{"compound": "LaSiO", "space_group": "R-3m", "method": "evGW0@PBEsol", "calculated band gap [eV]": 0.79}
{"compound": "monoclinic CdAsP", "space_group": "C2, monoclinic", "system": "2 GPa", "method": "DFT (PBEsol)", "calculated band gap [eV]": 0.00}
{"compound": "TiRu2MoN4", "space_group": "P-3m1", "system": "at 6 GPa", "method": "r2SCAN meta-GGA", "calculated band gap [eV]": 0.00}
{"compound": "Ni2CuSn", "space_group": "P4/mmm", "method": "r2SCAN+rVV10", "calculated band gap [eV]": 0.00}
{"compound": "trigonal Ba2Sc3GaO8", "space_group": "P3, trigonal", "method": "revTPSS", "calculated band gap [eV]": 3.60}
{"compound": "rhombohedral Ba2LaTaO6", "space_group": "R-3, rhombohedral", "system": "+1.5% [1-100] uniaxial strain, lateral dimensions fixed", "method": "RS-DDH", "remark": "doubtful: the cells may differ in a second way, such as a distortion that only some of them made, so their differences needn't come from the stated change", "calculated band gap [eV]": 5.51}
{"compound": "rhombohedral Ba2BiTaO6", "system": "+2.4% shear deformation between [1-100] and [0001]", "measured": "Ba2BiTaO6 (R-3): band gap = 3.2 eV (film, 40 nm, optical absorption)", "method": "HSE06 hybrid DFT", "calculated band gap [eV]": 3.56}
{"compound": "monoclinic C2H8MnN2O4Te2", "space_group": "P21/c, monoclinic", "system": "8 GPa", "method": "PBEsol+DMFT", "calculated band gap [eV]": 2.48}
{"compound": "Mn5Os", "space_group": "Amm2", "method": "HSE06 hybrid DFT", "calculated band gap [eV]": 0.00}
{"compound": "monoclinic Bi4STe5", "space_group": "Cm, monoclinic", "method": "HSEsol", "calculated band gap [eV]": 0.82}
{"compound": "monoclinic C7H13ClN2O5", "space_group": "P21/c, monoclinic", "system": "+1.2% shear deformation between [001] and [010]", "method": "HSE06+D3(BJ)", "remark": "doubtful: the cell isn't fully relaxed", "calculated band gap [eV]": 6.36}
{"compound": "orthorhombic Zr3Rh2PdAlIn2", "space_group": "Amm2, orthorhombic", "system": "(001)-plane biaxial strain: +2%", "method": "BEEF-vdW", "calculated band gap [eV]": 0.00}
{"compound": "triclinic Rb2Al2Se3S", "space_group": "P1, triclinic", "method": "HSE06 hybrid DFT", "calculated band gap [eV]": 3.76}
{"compound": "orthorhombic Sb5GaP5As", "space_group": "Pmm2, orthorhombic", "method": "r2SCAN meta-GGA", "calculated band gap [eV]": 0.00}
{"compound": "hexagonal Mn6CoNi", "space_group": "P-6m2, hexagonal", "method": "DFT (PBEsol)", "calculated band gap [eV]": 0.00}
{"compound": "monoclinic Hf2ZrVSe8", "space_group": "C2/m, monoclinic", "method": "PBEsol+DMFT", "calculated band gap [eV]": 0.00}